DFT results

Formula  Symmetry  Case  Functional  Remark  Result  expt.
TiTaCu₆  Pmm2  -  DFT (r2SCAN)  -  volume 13 Å³ per atom  -
Ag₂PbSnTe₄  I4̄  -  DFT-PBEsol  -  volume 36 Å³ per atom  -
matlockite PbFCl  P4/nmm  -  HSE06@PBE  -  calculated band gap 4.3 eV  band gap 5.2 eV (single crystal, reflection spectroscopy)
Ga5Al5C6N2  P3m1  -  HSE06@PBE  -  calculated band gap 1.6 eV  -
HfSi2C3  P3m1  -  LAK  -  formation energy 0.2 eV per atom  -
Mg₄S₃Te  P3m1  -  DFT-PBEsol  doubtful  static dielectric constant 7  -
HfZrO4  Cmmm  +1.5% biaxial strain in the (001) plane  DFT-PBEsol  -  volume 13 Å³ per atom  -
WMoSe4  P-6m2  -  PBE0  -  calculated band gap 2.1 eV  Mo0.5W0.5Se2 (monolayer, P63/mmc): optical gap 1.65 eV (monolayer, 12 K, photoluminescence)
Ti  P6/mmm  +3% biaxial strain in the (10-10) plane, other dimensions held  DFT-PBE  -  lowest optical phonon at the zone centre (negative if imaginary) 111.1 cm⁻¹  -
TaNbO₅  Pmn2₁  uniaxial strain ∥ [001]: +3%, transverse dimensions constant  PET-MAD-S 1.6 (machine-learned potential)  -  energy relative to the unstrained cell 11.48 meV/atom; uniaxial stress, positive in tension 8.558 GPa  -
gamma-AgI  -  -  DFT (r2SCAN)  -  mean electronic relative permittivity 4.634; long-wavelength refractive index (mean over directions) 2.153; birefringence (extraordinary less ordinary index) 0.000  electronic permittivity 4.9 (zincblende), refractive index 2.2 (miersite, at 589 nm); AgI (iodyrite, P63mc): size of the birefringence 0.01 (single crystal, at 589 nm)
W2Mo2S7Se  Pm  -  WC  -  calculated smallest direct gap 1.374 eV  -
WFe  Cmmm  under biaxial strain of -1.2% in the (001) plane  MACE-MPA-0 (machine-learned potential)  -  volume 13 Å³ per atom  -
CuNi2O3  Cmmm  -  MACE-MPA-0 (machine-learned potential)  -  shear modulus (Hill average) 91.99 GPa; Young's modulus (Hill average) 239.3 GPa; Poisson's ratio (Hill average) 0.301; longitudinal speed of sound in a polycrystal 6.968 km/s; transverse speed of sound in a polycrystal 3.719 km/s; elastic Debye temperature 583.5 K  -
In₂AlP₂Sb  P3m1  -  DFT-PBEsol  doubtful  density of states within about 0.2 eV of the Fermi level 0.044 states/eV per atom  -
FeCo₇  P6̄m2  under biaxial strain of +1.6% in the (0001) plane  DFT-PBEsol  -  strain normal to the (0001) plane -0.988 %  -
NiAl  P2₁3  at the lattice parameters of PtAl  DFT-PBE  -  mean distance to the nearest neighbour 2.541 Å; mean distance from the Ni site to its 7 nearest neighbours 2.636 Å  -
IrSe2  P-3m1  +2.4% biaxial strain in the (0001) plane  DFT (LDA)  -  calculated band gap 0.0 eV  unstrained IrSe2 (Pnma): optical gap 1.0 eV (298 K, approximate)
rhombohedral LaFeO₃  -  NM calculation  DFT-PBE  -  volume 11 Å³ per atom  LaFeO3 (Pnma): volume 12.10 Å³/atom (50 K, diffraction)
CuGeO₂  Cmc2₁  under biaxial strain of -1% in the (001) plane  DFT-PBE  -  longest distance from Cu to its first shell of neighbours 2.040 Å; strain normal to the (001) plane 0.490 %  -
ZnSnN2  P-6m2  -  PBE+D3(BJ)  -  volume 15 Å³ per atom  -
Hg₂GaAlO₄  P2/m  at 7.5 gigapascals  PET-OMAD-S (machine-learned potential)  -  volume 12 Å³ per atom  -
TiWCP  P6̄m2  ε_[0001] = -0.5%, uniaxial  DFT-PBEsol  -  density of states within about 0.2 eV of the Fermi level 0.416 states/eV per atom; energy relative to the unstrained cell 0.289 meV/atom; uniaxial stress, positive in tension -1.337 GPa  -
TiNbAlC  P3̄m1  (0001) plane strained biaxially by +1.5%, remaining dimensions unchanged  DFT-PBEsol  -  density of states within about 0.2 eV of the Fermi level 0.322 states/eV per atom; energy relative to the unstrained cell 6.781 meV/atom; mean in-plane stress, positive in tension 5.631 GPa  -
MgHg₂ZnO₄  Pmmm  at 8 gigapascals  DFT (r2SCAN)  -  calculated band gap 0.0 eV  -
ordered chalcopyrite ZnSnP₂  -  -  revPBE+D3(BJ)  -  volume 22 Å³ per atom  -
V2S5  P2/m  at 1.5 GPa  DFT-PBE  -  density 2.889 g/cm³; mean distance to the nearest neighbour 2.254 Å; shortest distance from V to another atom 2.196 Å  V2S5 (phase not stated) at ambient pressure: density 3 g/cm³ (specific gravity)
CdHfAs2O8  I-4m2  -1.6% biaxial strain in the (001) plane  DFT-PBEsol  -  energy relative to the unstrained cell 5.598 meV/atom; mean in-plane stress, positive in tension -4.388 GPa  -
BaSrTi₂O₆  Imm2  -  DFT-PBE  -  lattice constant a 5.694 Å; lattice constant b 7.924 Å; lattice constant c 5.732 Å; density 5.351 g/cm³; mean distance to the nearest neighbour 2.061 Å; shortest distance from Ba to its first shell of neighbours 2.769 Å  -
Ru₄RhCoAl₆  P4mm  (001) plane strained biaxially by +2.25%, remaining dimensions unchanged  WC  doubtful  density of states within about 0.4 eV of the Fermi level 0.579 states/eV per atom  -
Al₃PAs₂  Cmc2₁  ε_[010] = -1.5%, uniaxial  RPBE  -  hole mass (harmonic mean over directions) 0.356 m_e  -
GaInAsSb  P3m1  +1.5% biaxial strain in the (0001) plane, other dimensions held  HSEsol  -  calculated band gap 0.0 eV  -